Task: estimate the DFT-r2SCAN result for antiperovskite Sc3InC (space group No. 221).
Answer: B_0 104 GPa

Task: estimate the DFT-r2SCAN result for Sc4In5Ga2 (space group No. 10).
Answer: Sc-3d N(E_F) per eV per Sc atom 0.87, In-5s N(E_F) per eV per In atom 0.030, In-5p N(E_F) per eV per In atom 0.27, Ga-4s N(E_F) per eV per Ga atom 0.022 and Ga-4p N(E_F) per eV per Ga atom 0.19

Q: What does r2SCAN+U give for CuPd3O6 (space group No. 65)?
A: The maximum spin moment within an atomic sphere is 0.70 Bohr magnetons.

Q: What does DFT-HSE06 give for KFeCl3 (space group No. 62)?
A: The max abs(m) in Fe atomic spheres is 3.58 Bohr magnetons.
Experiment gives KFeCl3 (Pnma) an ordered moment of 4.1 μB (for Fe, 4.2 K, neutron powder diffraction).

Q: What does DFT-HSE06 give for Y5SbS4 (space group No. 71)?
A: The computed energy band gap is 0.0 eV.

Task: estimate the DFT-r2SCAN result for Fe2ZnAl3 (space group No. 123).
Answer: computed energy band gap 0.0 eV

Q: What does DFT-r2SCAN give for CaNiGaSi (space group No. 160)?
A: The abs. cross section per particle volume (small sphere in water, 400–700 nm) is 23 μm²/μm³ and the abs. cross section per particle volume (small sphere in water, 700–1350 nm) is 10 μm²/μm³.

Task: estimate the DFT-r2SCAN result for CdZrF6 (space group No. 225).
Answer: heat of formation -3.4 eV per atom